Task: estimate the LAK result for Hf [Fm-3m].
Answer: atomic volume 24 Å^3/atom
Measurements on Hf (P63/mmc) find a volume of 22.38 Å³/atom (diffraction).

Task: estimate the DFT-PBE result for CaLa2HfZn4 [R-3m] (+1% uniaxial strain along [0001]).
Answer: electronic DOS in a window of about ±0.2 eV centered on the Fermi energy 0.975 states/eV per atom, ΔE vs. the undeformed cell 0.678 meV atom⁻¹ and axial stress under uniaxial loading (tensile positive) 0.822 GPa

Task: estimate the PBE+U result for orthorhombic gadolinium tungsten boride Gd3WB7 [Cmcm, No. 63].
Answer: lattice parameter a 3.490 Å, unit-cell edge length b 16.22 Å and unit-cell parameter c 9.561 Å

Task: estimate the PBE+D3(BJ) result for 2H-WSSe [P6_3mc, No. 186] (+2% biaxial strain in the (0001) plane, other dimensions held) (remark: without LO-TO splitting).
Answer: highest optical phonon frequency at Γ 408 cm^-1
When WSSe (P3m1) is measured, the highest zone-centre phonon is 422 cm⁻¹ (film, 1 layer, 10 K, Raman).

Q: What does DFT-PBEsol give for monoclinic yttrium scandium indium nitride Y6ScInN8 [C2/m, No. 12]?
A: The lattice parameter a is 22.05 Å, the unit-cell edge length b is 3.390 Å, the unit-cell parameter c is 5.884 Å, the mass density is 6.106 g/cm^3, the average nearest-neighbor distance ⟨d_NN⟩ is 2.366 Å and the conventional unit cell angle β is 95.40 °.

Task: estimate the DFT (r2SCAN) result for orthorhombic titanium tin oxide TiSnO4 [Pnc2, No. 30] (remark: doubtful).
Answer: average electron effective mass 1.46 m_0

Q: What does PBEsol+SOC give for orthorhombic tungsten vanadium silicide WVSi2 [Pmm2, No. 25]?
A: The electronic DOS in a window of about ±0.2 eV centered on the Fermi energy is 0.633 states/eV per atom.

Q: What does DFT (LDA) give for hcp Ir [P63/mmc] (at 10 GPa)?
A: The electronic DOS in a window of about ±0.2 eV centered on the Fermi energy is 1.085 states/eV per atom.

Q: What does HSEsol give for zinc-blende CdS?
A: The calculated energy gap is 2.0 eV.
Experiment gives it a band gap of 2.42 eV (sphalerite, 298 K).

Q: What does DFT-PBEsol give for hexagonal cesium gold sulfide Cs3AuS [P6_3/mmc, No. 194]?
A: The hole effective mass m_h* harmonically averaged over directions is 3.463 m_0.

Task: estimate the hybrid DFT (HSE06) result for rock-salt LiBr [Fm-3m, No. 225] (at 5 GPa).
Answer: calculated minimum direct band gap 7.122 eV
In experiments on LiBr (Fm-3m) at ambient pressure, the band gap is 7.9 eV.

Task: estimate the MACE-MPA-0 (machine-learned potential) result for orthorhombic barium strontium titanium oxide Ba2SrTi3O9 [Pmm2, No. 25] (+1% uniaxial strain along [010]).
Answer: lowest Γ-point phonon frequency excluding acoustic modes (imaginary reported as negative) -173.7 cm^-1

Q: What does DFT-PBEsol give for rhombohedral nickel copper germanide Ni3Cu3Ge2 [R3m, No. 160] (at 3 GPa)?
A: The electronic DOS in a window of about ±0.2 eV centered on the Fermi energy is 0.457 states/eV per atom.

Task: estimate the DFT-PBE result for NaInO2 [R-3m] (+2.4% biaxial strain in the (0001) plane).
Answer: atomic volume 13 Å^3/atom

Q: What does DFT-PBEsol give for tetragonal intermetallic Fe5Co2Pt2Ni [P4/mmm, No. 123] (+2% uniaxial strain along [110])?
A: The net spin moment is 1.8 μB/atom.

Q: What does GFN1-xTB (tight binding) give for Al5P3As2 [Cm] (remark: without LO-TO splitting)?
A: The highest optical phonon frequency at Γ is 403 cm^-1.

Task: estimate the DFT-PBEsol result for cubic barium copper tungsten oxide Ba2CuWO6 [Fm-3m, No. 225] (+1.2% shear strain between [110] and [001]).
Answer: net spin moment 0.1 μB/atom

Q: What does PBE+D3(BJ) give for GaAlO3 [R-3] (+1.5% biaxial strain in the (0001) plane)?
A: The ΔE vs. the undeformed cell is 6.430 meV atom⁻¹ and the direction-averaged in-plane stress σ_ip (positive for tension) is 7.188 GPa.

Task: estimate the r2SCAN+SOC result for In2B4N3Sb3 [P3m1].
Answer: calculated energy gap 0.0 eV

Task: estimate the DFT (r2SCAN) result for rock-salt CdTe [Fm-3m] (-3% biaxial strain in the (001) plane).
Answer: mass density 7.321 g/cm^3, average nearest-neighbor distance ⟨d_NN⟩ 2.951 Å, min. Te–1NN distance 2.951 Å, maximum first-shell bond length around tellurium 3.126 Å and ε_⊥ (normal to the (001) plane) 2.748 %
Measurements on unstrained CdTe (F-43m) find a density of 5.854 g/cm³ (single crystal, 293 K).

Q: What does PET-OMAD-S+D3(BJ) (machine-learned potential) give for monoclinic silver indium chloride AgInCl4 [C2/m, No. 12]?
A: The lowest Γ-point phonon frequency excluding acoustic modes (imaginary reported as negative) is 37.12 cm^-1.

Task: estimate the MACE-MPA-0 (machine-learned potential) result for monoclinic magnesium cadmium cobalt oxide MgCdCo2O4 [Pm, No. 6].
Answer: atomic volume 13 Å^3/atom

Task: estimate the rSCAN result for trigonal lanthanum aluminum oxide LaAlO3 [P3m1, No. 156] (remark: doubtful: it includes the strain energy of another functional's geometry).
Answer: ΔH_f -3.0 eV/atom
In the lab, LaAlO3 (perovskite, R-3c) shows a formation enthalpy of -1801.6 kJ/mol (298 K).

Q: What does r2SCAN+D3(BJ) give for tetragonal zinc cadmium telluride ZnCdTe2 [P-4m2, No. 115]?
A: The ΔH_f is -0.5 eV/atom.

Task: estimate the DFT-PBEsol result for cubic SrTiO3 [Pm-3m, No. 221] (+0.8% uniaxial strain along [111]) (remark: without LO-TO splitting).
Answer: highest optical phonon frequency at Γ 534 cm^-1
Experiment gives unstrained SrTiO3 (cubic perovskite, Pm-3m) a highest zone-centre phonon of 546 cm⁻¹ (earlier experimental reports).

Task: estimate the PBE+D3 result for orthorhombic Pb2CGe [Pmn2_1, No. 31] (remark: doubtful: it includes the strain energy of another functional's geometry).
Answer: ΔH_f 1.0 eV/atom

Task: estimate the mBJ result for tetragonal barium lead hafnium oxide BaPbHf2O6 [I4mm, No. 107].
Answer: hole effective mass m_h* harmonically averaged over directions 1.201 m_0

Q: What does vdW-DF2 give for cubic RbPbCl3?
A: The average electron effective mass is 0.28 m_0.

Q: What does DFT-PBEsol give for trigonal titanium molybdenum nitride TiMoN2 [P-3m1, No. 164] (P-3m1 order with 25% unlike pairs)?
A: The electronic DOS in a window of about ±0.4 eV centered on the Fermi energy is 0.336 states/eV per atom and the energy relative to the ordered Cc structure is 0.394 meV atom⁻¹.

Task: estimate the DFT-PBEsol result for SnSi2Ge3 [C222].
Answer: lattice parameter a 5.729 Å, unit-cell edge length b 17.17 Å, unit-cell parameter c 5.742 Å, mass density 4.617 g/cm^3, average nearest-neighbor distance ⟨d_NN⟩ 2.451 Å and min. Ge–1NN distance 2.419 Å

Q: What does DFT-PBE give for orthorhombic intermetallic Au3Ga3Bi2 [Pmm2, No. 25]?
A: The electronic DOS in a window of about ±0.2 eV centered on the Fermi energy is 0.438 states/eV per atom.

Q: What does WC give for monoclinic VPO5 [C2/m, No. 12]?
A: The hole effective mass m_h* harmonically averaged over directions is 2.232 m_0.